First-principles data

At the HISS level, Nb2Cr3Mo4 [P-3m1] shows an atomic volume of 14 Å³/atom.
At the rev-vdW-DF2 level, GaBNP [C2/m] shows a G$_H$ of 44.41 GPa, a VRH Young's modulus of 110.5 GPa and a Hill-averaged Poisson ratio of 0.244.
According to PBEsol+D3, ZnGaInO$_4$ [R3m] (remark: doubtful) has a directionally averaged hole effective mass (harmonic mean) of 1.089 m0.
At the PET-OMat-S (machine-learned potential) level, Fe$_2$B [I4/mcm] (under 4.5 GPa) shows an atomic volume of 9 Å³/atom. In the lab, Fe2B (I4/mcm) at ambient pressure shows a volume of 9.24 Å³/atom (diffraction).
According to r2SCAN, CdHf$_3$C$_2$ [P6$_3$/mmc] has an E$_f$ of -0.9 eV/atom.
At the r2SCAN level, WZnPb$_2$O$_6$ [I4/m] (under 12 GPa) shows a computed direct gap E$_g$,dir of 3.032 eV.
According to PBEsol, SnMnGe [I4mm] (+−+− spin arrangement) (remark: doubtful) has a density of states within about 0.4 eV of the Fermi energy of 0.626 states/eV per atom and an energy difference ΔE with respect to the FM-initialised solution of 8.206 meV per Mn atom.
According to LDA, RbV2S2O [P4/mmm] (remark: doubtful: it includes the strain energy of another functional's geometry) has an E$_f$ of -1.6 eV/atom.